Computed values

Within PBEsol, Pb₂TiSnO₆ in Pmm2 (under 8 GPa) is found to have a calculated minimum vertical band gap of 2.522 eV.
InGaPAs in Pm (-1.5% biaxial strain parallel to (100)) was studied in LDA, where its cell volume per atom equals 23.0 Å³ per atom.
Within MACE-MPA-0 (machine-learned potential), MgFe2O4 in Fd-3m (remark: not the ground state) is found to have a bulk modulus B_0 of 158 GPa. When it is measured, the bulk modulus is 182 GPa (inverse spinel, powder).
Ge2SiN4 in P21/m (-2% uniaxial strain along [100]) was studied in HSE06@PBE, where its calculated VBM–CBM gap equals 4.25 eV.
Within LDA, Fe₃Co in Cmmm (+1.5% strain along the [001] axis, no transverse cell relaxation) is found to have a D(E) averaged from about 0.2 eV below to about 0.2 eV above E_F of 1.297 states/eV per atom, a mean Fermi velocity ⟨v_F⟩ of 2.746 10⁵ m/s, a spin polarization near the Fermi level of -6.87 %, a largest atomic spin magnetic moment of 2.172 μ_B, a total energy per atom referenced to zero strain of 2.224 meV atom⁻¹ and an axial stress under uniaxial loading (tensile positive) of 5.275 GPa.
Within MACE-MPA-0+D3(BJ) (machine-learned potential), InLiP2O6 in C2 is found to have a lowest optical-branch frequency at the BZ center (negative for an imaginary mode) of -148.7 cm⁻¹.
A 2D slab of ZrSnS₄ was studied in r2SCAN (remark: without LO-TO splitting), where its highest phonon wavenumber at q = 0 (without LO–TO splitting) equals 353 cm⁻¹.
Within GFN1-xTB (tight binding), beta-trisilicon tetranitride in P6₃/m (initialized in the P63 phase) is found to have a cell volume per atom of 11.3 Å³ per atom. As measured, Si3N4 (P63/m) has a volume of 10.39 Å³/atom (150 K, diffraction).
hafnium(III) nitride (HfN) in P6₃/mmc was studied in RPBE, where its D(E) averaged from about 0.2 eV below to about 0.2 eV above E_F equals 0.376 states/eV per atom, its mean Fermi velocity ⟨v_F⟩ equals 4.957 10⁵ m/s, its modulus of rigidity (Hill average) equals 125.2 GPa, its Hill-averaged Young's modulus equals 318.9 GPa, its energy relative to the rock-salt phase equals 339.0 meV atom⁻¹ and its Hill-averaged Poisson ratio equals 0.273. Experimentally, HfN (cubic, Fm-3m) has a shear modulus of 202 GPa and a Poisson's ratio of 0.25. Experimentally, HfN (fcc, Fm-3m) has a Young's modulus of 530 GPa.
Within MACE-MPA-0 (machine-learned potential), ordered CoGe₀.₅Si₀.₅ in P2₁ (applied [001]–[010] shear of +3%) is found to have a total energy per atom referenced to zero strain of 3.584 meV atom⁻¹ and a shearing stress of 3.313 GPa.
Nb₂TiN₃ in I4/mmm was studied in SevenNet-0 (machine-learned potential), where its elastic modulus C44 equals 75.36 GPa, its Hill-averaged Poisson ratio equals 0.338, its speed of sound (longitudinal, polycrystalline) equals 7.698 km/s, its transverse sound velocity v_t of the polycrystalline aggregate equals 3.811 km/s and its Debye characteristic temperature from elastic data equals 576.6 K.
Within PBE, ZnZrO3 in Pm-3m (at 6 GPa) (remark: doubtful) is found to have a D(E) averaged from about 0.2 eV below to about 0.2 eV above E_F of 0.212 states/eV per atom.
Within PW91, Ni₂WSn in Fm-3m (fixed Ni₂MnSn cell) is found to have a D(E) averaged from about 0.2 eV below to about 0.2 eV above E_F of 1.056 states/eV per atom, a mean Fermi velocity ⟨v_F⟩ of 2.852 10⁵ m/s and a largest atomic spin magnetic moment of 0.000 μ_B.
Within PBEsol, W₃Ge₂Si₄ in I4/mmm (under biaxial strain of +2.25% in the (001) plane, other dimensions fixed) is found to have a mean distance to the closest neighbouring atom of 2.612 Å, a d_min(Ge–first shell) of 2.673 Å and a longest Ge bond length in the first coordination shell of 2.726 Å.
Fe₂PtNi in C2/m was studied in RPBE (remark: doubtful: it includes the strain energy of another functional's geometry), where its formation energy from the elements equals -0.09 eV atom⁻¹.
ordered Hf₀.₂₅Zr₀.₇₅O₂ in Pmm2 (+1.5% biaxial strain parallel to (010)) was studied in SevenNet-l3i5 (machine-learned potential), where its cell volume per atom equals 11.8 Å³ per atom.
Within LDA, ordered InP₀.₅As₀.₅ in P-4m2 is found to have an elastic modulus C44 of 40.44 GPa, a Hill-averaged Poisson ratio of 0.295, a Vickers hardness (empirical model) of 4.627 GPa, a speed of sound (longitudinal, polycrystalline) of 4.475 km/s, a transverse sound velocity v_t of the polycrystalline aggregate of 2.411 km/s and a Debye characteristic temperature from elastic data of 269.0 K.
Ag₃Cu₃Sn₂ in Pmm2 (+1.5% biaxial strain parallel to (001)) was studied in PET-OMAD-S (machine-learned potential), where its total energy per atom referenced to zero strain equals 1.976 meV atom⁻¹ and its ⟨σ_∥⟩ (tension positive) equals 1.324 GPa.
Within PBEsol, InLiMn₂O₄ in Pmm2 is found to have a cell volume per atom of 10.8 Å³ per atom.
Pb3Si in P-4m2 was studied in PBEsol (remark: without LO-TO splitting), where its highest phonon wavenumber at q = 0 (without LO–TO splitting) equals 265 cm⁻¹.
Mg₂PBr in P-6m2 was studied in rev-vdW-DF2, where its calculated VBM–CBM gap equals 0.00 eV.
Cr4Mn4Ge7 in I4/mmm was studied in PBE, where its cell volume per atom equals 14.2 Å³ per atom.
Within PBE, CuSiSb2 in P4/mmm is found to have a cell volume per atom of 20.9 Å³ per atom.
Within r2SCAN, Al₅BN₃P₃ in Cm (under 3 GPa) is found to have a cell volume per atom of 13.6 Å³ per atom.
ordered Zr₀.₇₅Ti₀.₂₅O₂ in I-42m (-0.75% biaxial strain parallel to (001)) was studied in PBE, where its hole conductivity effective mass (directional harmonic mean) equals 1.692 m0, its total energy per atom referenced to zero strain equals 1.913 meV atom⁻¹ and its ⟨σ_∥⟩ (tension positive) equals -3.620 GPa.
norsethite BaMgC₂O₆ in R-3c (under 16 GPa) was studied in PBE, where its calculated VBM–CBM gap equals 4.15 eV.
EuZnSiSe4 in Ama2 was studied in PET-OMat-S (machine-learned potential), where its lowest optical-branch frequency at the BZ center (negative for an imaginary mode) equals 35.65 cm⁻¹.
Within MEAM (force field), Mn₃FeCo₁₂ in P4/mmm is found to have an elastic modulus C44 of 96.82 GPa.
tetragonal germanium(IV) oxide (under 12 GPa) was studied in PBEsol, where its lowest optical-branch frequency at the BZ center (negative for an imaginary mode) equals 126.8 cm⁻¹, its one-third of the trace of the high-frequency dielectric tensor equals 4.187, its orientationally averaged refractive index in the long-wavelength limit equals 2.046 and its optical birefringence (extraordinary minus ordinary) equals 0.076. When GeO2 (P42/mnm) at ambient pressure is measured, the electronic permittivity is 4.4 (along c). When GeO2 (hexagonal, P3121) at ambient pressure is measured, the size of the birefringence is 0.04. When GeO2 (tetragonal, rutile, P42/mnm) at ambient pressure is measured, the refractive index is 2.05.
Within PBE+D3(BJ), LuAsSe₂Te₂ in P-6m2 is found to have a formation energy from the elements of -0.53 eV atom⁻¹.
Mn2Co4GaSn in R-3m was studied in r2SCAN, where its net magnetization equals 1.20 μB/atom.
Within MACE-MPA-0 (machine-learned potential), SrPbTi₂O₆ in P4mm (P4mm-ordered, unlike-pair fraction 33%) is found to have a cell volume per atom of 12.6 Å³ per atom.